DFT results

AM05 run on Au2BiSn (P-6m2) finished: average volume per atom = 23.9 Å3/atom
PBE+D3 run on Bi2O2Te (Fmmm) finished: average volume per atom = 20.9 Å3/atom
DFT-PBEsol run on GePdPt3Si3 (Pm) finished: average volume per atom = 15.1 Å3/atom
PBE+D3(BJ) run on AlAs2Ga3P2 (Cm) finished: average volume per atom = 21.8 Å3/atom
DFT-PBEsol run on high-temperature clinoenstatite (MgSiO3) (C2/c) finished: average volume per atom = 10.8 Å3/atom; vs experiment: MgSiO3 (Pbca): volume = 10.42 Å³/atom (diffraction)
PET-MAD-S 1.6 (machine-learned potential) run on GeMg4Si (P4/mmm) finished: average volume per atom = 21.3 Å3/atom
DFT-PBE run on Hf2N8PbSi3 (Pm) finished: average volume per atom = 13.7 Å3/atom
DFT-PBEsol run on CaHfO2F2 (R3m) finished: average volume per atom = 12.0 Å3/atom
SevenNet-l3i5 (machine-learned potential) run on ZnGe2O5 (Cmcm) finished: average volume per atom = 11.2 Å3/atom
PBE+D3(BJ) run on MoNbS4 (Cm) finished: average volume per atom = 17.7 Å3/atom
DFT-r2SCAN run on Al3InN8Sc4 (P2/m) finished: average volume per atom = 10.5 Å3/atom
rigid-ion Morse (force field) run on Mg3Zn2O5 (Immm) finished: average volume per atom = 9.3 Å3/atom
PET-OMat-S (machine-learned potential) run on CoMnNi6 (P4/mmm) finished: average volume per atom = 11.1 Å3/atom
DFT-PBEsol run on As2In3P (Cmc21) finished: average volume per atom = 27.2 Å3/atom
SevenNet-l3i5 (machine-learned potential) run on Al2CoNi2Ti (Amm2) (remark: doubtful: it relaxed to a cell whose proportions differ from the given one's by over 8%) finished: average volume per atom = 12.3 Å3/atom
PET-OMat-S (machine-learned potential) run on MoSi2Ti (Pmn21) finished: average volume per atom = 14.5 Å3/atom
DFT-PBEsol run on C8Cs (P6/mmm) finished: average volume per atom = 13.9 Å3/atom
DFT-r2SCAN run on Al7As4BSb4 (Pm) finished: average volume per atom = 25.0 Å3/atom
SevenNet-l3i5 (machine-learned potential) run on theta-TaN (P-6m2) finished: average volume per atom = 11.0 Å3/atom; vs experiment: volume = 10.78 Å³/atom (diffraction)
PET-OMAD-S (machine-learned potential) run on Cd5SeTe4 (Cm) finished: average volume per atom = 33.0 Å3/atom
DFT-PBEsol run on zinc-blende AlP (F-43m) finished: average volume per atom = 20.5 Å3/atom
SevenNet-0 (machine-learned potential) run on Al4As5B4PSb2 (P1) finished: average volume per atom = 19.0 Å3/atom
PET-MAD-S 1.6 (machine-learned potential) run on Ge8Mo2TiW (Pm) finished: average volume per atom = 15.8 Å3/atom
MACE-MPA-0+D3(BJ) (machine-learned potential) run on Ge5HfN4O6 (Cm) finished: average volume per atom = 11.5 Å3/atom